Calculated properties

We ran DFT-LDA on In₂S₃ in R3̄m, #166 ((0001)-plane biaxial strain: -0.75%) and found that its ΔE vs. the undeformed cell is 1.141 meV atom⁻¹ and its avg. in-plane stress (+ = tension) is -1.164 GPa.

We ran revTPSS on TiWN in P3m1, #156 (under uniaxial strain of -3% in the [0001] direction) and found that its DOS within ~0.2 eV of EF is 0.368 states/eV per atom and its average vF is 5.470 10⁵ m/s.

We ran DFT (PBEsol) on WMoO₆ in P4cc, #103 and found that its formation enthalpy is -2.11 eV atom⁻¹.

When Sc₃Al₂N₅ in Immm, #71 (applied [100]–[001] shear of +3%) is calculated with DFT (PBEsol), the avg. NN distance rNN is 2.074 Å, the minimum first-shell distance around Sc is 2.149 Å and the longest Sc bond length in the first coordination shell is 2.237 Å.

When KNaCr₂Se₄ in C2/m, #12 (non-spin-polarized) is calculated with DFT (PBEsol), the cell parameter a is 15.06 Å, the lattice parameter b is 3.450 Å, the cell length c is 6.005 Å, the ρ_calc is 5.160 g/cm^3 and the avg. NN distance rNN is 2.529 Å.

We ran r2SCAN meta-GGA on ThGeO₄ in I4₁/a, #88 ((001)-plane biaxial strain: +0.75%) and found that its computed Eg (direct) is 4.816 eV.

When PbGe7 in Pmm2 is calculated with MACE-MPA-0 (machine-learned potential) (remark: without LO-TO splitting), the maximum zone-center phonon frequency (no LO-TO splitting) is 259 cm-1.

When CdZn₃S₄ in P3m1, #156 ((0001)-plane biaxial strain: +2%) is calculated with PET-OMAD-S (machine-learned potential), the V/N is 21.1 Å^3/atom.

We ran PBE0@PBE on YGa₃N₄ in P3m1, #156 and found that its computed band gap is 3.41 eV.

We ran MACE-MPA-0 (machine-learned potential) on Ta₂Nb₅N₇ in C2/m, #12 and found that its V/N is 11.2 Å^3/atom.

We ran DFT (PBE) on a sheet of SnZrTaSe6 and found that its computed band gap is 0.00 eV.

We ran r2SCAN meta-GGA on LiAgCl₂ in Pmn2₁, #31 and found that its aggregate shear-wave velocity VS is 1.181 km s⁻¹ and its elastic Debye temperature θD is 139.9 K.

When a two-dimensional (2D) nanosheet of GeBiSbSe₄ (biaxial in-plane strain ε = +1.2%) is calculated with DFT (PBEsol), the ΔE vs. the undeformed cell is 1.956 meV atom⁻¹ and the average in-plane stress (tensile positive) is 1.407 N/m.

We ran SevenNet-l3i5 (machine-learned potential) on WN in P6₃mc, #186 and found that its V/N is 11.9 Å^3/atom. Experimentally, WN (P-6m2) has a volume of 10.23 Å³/atom (diffraction).

When SiSn in Cm, #8 (under uniaxial strain of +1.5% in the [010] direction) is calculated with SCAN, the computed band gap is 0.00 eV.

When SiSe2 in I-42d is calculated with HSE06@PBE, the computed Eg (direct) is 3.224 eV.

When wurtzite AlN in P63mc is calculated with DFT (PBE), the formation enthalpy is -1.39 eV atom⁻¹. In experiments on it, the formation enthalpy is -76.1 kcal/mol (298 K, dissociation pressure).

When ReO3 in P6322 (+3% biaxial strain in the (0001) plane) is calculated with DFT (PBE), the V/N is 12.0 Å^3/atom. Experimentally, unstrained ReO3 (Pm-3m) has a volume of 13.02 Å³/atom (diffraction).

When Rb₂NiF₆ in Fm3̄m, #225 ((001)-plane biaxial strain: +3%) is calculated with AM05 (remark: doubtful), the electron band mass is 4.20 m₀.

We ran r2SCAN meta-GGA on YLuTa₂O₈ in P2, #3 ((010)-plane biaxial strain: -1.2%) and found that its cell parameter a is 5.033 Å, its lattice parameter b is 5.512 Å, its cell length c is 5.218 Å, its ρ_calc is 8.699 g/cm^3, its avg. NN distance rNN is 1.967 Å and its minimum first-shell distance around Ta is 1.869 Å.

When InGa₂Al₂P₅ in R3m, #160 is calculated with DFT (PBEsol), the electron band mass is 0.38 m₀.

When cubic SnTiO₃ is calculated with DFT-LDA, the formation enthalpy is -2.59 eV atom⁻¹.

When CuCo2AlO4 in C2/m (at 6 GPa) is calculated with DFT-LDA, the DOS within ~0.2 eV of EF is 0.316 states/eV per atom.

When BaSrZrGeO₆ in F4̄3m, #216 is calculated with MACE-MPA-0 (machine-learned potential), the formation enthalpy is -2.88 eV atom⁻¹.

When Y₆GaC₂Pb in P4/mmm, #123 is calculated with revPBE, the computed band gap is 0.00 eV.

When CuCoPtNi in Pmmm, #47 ((100)-plane biaxial strain: -0.75%) is calculated with PET-OMat-S (machine-learned potential), the ΔE vs. the undeformed cell is 0.924 meV atom⁻¹ and the avg. in-plane stress (+ = tension) is -1.606 GPa.

We ran DFT-LDA on alpha-quartz SiO2 in P3221 (+1% biaxial strain in the (0001) plane) and found that its ΔE vs. the undeformed cell is 0.303 meV atom⁻¹ and its avg. in-plane stress (+ = tension) is 0.786 GPa.

We ran r2SCAN meta-GGA on WP in P6₃/mmc, #194 and found that its DOS within ~0.2 eV of EF is 0.894 states/eV per atom and its total energy with respect to the WC structure type is 678.1 meV atom⁻¹.

We ran PW91 on CrBiMoSb₃ in Pm, #6 (+2.4% [100] uniaxial strain, lateral dimensions fixed) (remark: doubtful) and found that its ΔE vs. the undeformed cell is 5.483 meV atom⁻¹ and its uniaxial stress (+ tensile, − compressive) is 2.846 GPa.

When tetragonal SiS2 in I-42d (on the lattice of GeS2) is calculated with GW (G0W0 from PBE), the computed Eg (direct) is 4.461 eV.

We ran PBE+U on CaMn₂PbO₆ in Amm2, #38 and found that its net magnetic moment μ is 0.60 μB per atom.

We ran rev-vdW-DF2 on WMoS₄ in P6̄m2, #187 (under uniaxial strain of +3% in the [112̄0] direction) and found that its average transverse strain is -0.605 %.